Simulation summary

[rSCAN] C49 titanium disilicide(001) slab, 7.1 Å thin film: electronic DOS in a window of about ±0.2 eV centered on the Fermi energy = 0.424 states/eV per atom
[DFT-PBEsol] Sr₂ZrTiO₆ in I4/m, no. 87: mixing energy relative to SrTiO₃ and SrZrO₃ in the I4/mcm structure = 7.351 meV atom⁻¹
[PET-OMAD-S (machine-learned potential)] TiAs (titanium monoarsenide) in P6₃/mmc, no. 194, neutral vacant As site (VAs) (site 1 of 2), As-rich limit, 32-atom supercell: ΔE_f = 3.48 eV
[Buckingham (force field)] titania(B) in C2/m, no. 12, (001)-oriented surface, 12.7 Å thin film: specific surface energy = 1.04 J/m² [experiment: TiO2 (rutile, P42/mnm): mean surface energy 2.2 J/m² (anhydrous surface)]
[DFT (r2SCAN)] InGaAlP₃(110) slab in C222₁, no. 20, 5.3 Å thin film: E_vac − E_VBM = 4.68 eV
[DFT-PBEsol] zincblende indium(III) antimonide(110) slab in F4̄3m, no. 216, 9.2 Å thin film: EA = 3.86 eV [experiment: electron affinity 4.59 eV (single crystal, (110) face, photoelectric threshold minus gap)]
[DFT-PBEsol] VTaC₂(101̄0) slab in R3̄m, no. 166, 5.3 Å thin film: theoretical energy band gap = 0.00 eV
[PBE+D3(BJ)] NbWMo₂S₈ in Cm, no. 8, 2D sheet, number of layers: 2: theoretical energy band gap = 0.00 eV
[DFT-PBE] MnO₂ (manganese(IV) oxide) in P4₂nm, no. 102: unit-cell parameter a = 4.434 Å, unit-cell edge length c = 2.865 Å
[DFT-PBEsol] Ge₂TeSe(112̄0) slab in R3m, no. 160, 4.0 Å thin film: E_vac − E_VBM = 4.61 eV
[DFT-PBEsol] Ta₂NbWAl₁₂ in Pmmm, no. 47, neutral vacant Ta site (VTa), 32-atom host supercell (remark: doubtful: the average over energy may be far from the value at the Fermi level itself, and can even change the other way): electronic DOS in a window of about ±0.4 eV centered on the Fermi energy = 0.284 states/eV per atom
[hybrid DFT (HSE06)] LaYO3 in C2/m, (001) surface, 11.4 Å film: theoretical direct band gap = 4.774 eV
[PBE+D3] Sr2Ca2Bi2O in Imm2, (100) surface, 7.2 Å film: work function φ = 2.52 eV
[DFT (LDA)] alpha-aluminium(001) slab, 16.1 Å thin film (remark: doubtful: the k-mesh, or the interpolation on it, may be too coarse): electronic DOS in a window of about ±0.2 eV centered on the Fermi energy = 0.345 states/eV per atom
[PET-OMat-S (machine-learned potential)] HfMoN₂ in P6̄m2, no. 187: formation energy per atom = -0.96 eV atom⁻¹
[DFT (r2SCAN)] Y₂PtZn(110) slab in P4/mmm, no. 123, 12.6 Å thin film: specific surface energy = 1.15 J/m²
[MACE-MPA-0 (machine-learned potential)] Co2ZrSi2 in I4/mmm, neutral Si-on-Zr antisite, 25-atom cell, from the pure elements: ΔE_f = 3.82 eV
[DFT (LDA)] Cs2TeI6 in Fm-3m: theoretical largest energy gap near the Fermi level = 1.199 eV, theoretical energy of the lowest unoccupied state relative to the highest occupied state = 1.199 eV [experiment: band gap 1.5 eV (powder, 300 K, UV-vis absorption)]
[DFT (LDA)] beta1-NiZn in P4/mmm, (110) surface, 11.3 Å film: electronic DOS in a window of about ±0.2 eV centered on the Fermi energy = 0.395 states/eV per atom
[DFT-PBEsol] PtSSe, sheet (remark: doubtful): EA = 4.83 eV
[DFT-PBEsol] Pb3STe2 in I4/mmm, (100) surface, 8.9 Å film: nearest-neighbor distance averaged over all atoms = 2.925 Å, slab thickness between the outermost nuclei = 7.258 Å, minimum interatomic distance = 2.782 Å
[PBE+D3(BJ)] GaAl₄As₄P in I4̄, no. 82 (remark: doubtful): effective mass of electrons = 0.34 m_0
[HSE06@PBE] BaCa₂Sb₂(112̄0) slab in P3̄m1, no. 164, 7.6 Å thin film: theoretical energy band gap = 1.49 eV
[PET-OMat-S (machine-learned potential)] RbKH₂ in R3̄m, no. 166, neutral vacant Rb site (VRb), 28-atom host supercell, chemical potentials taken from the elemental phases: ΔE_f = 1.77 eV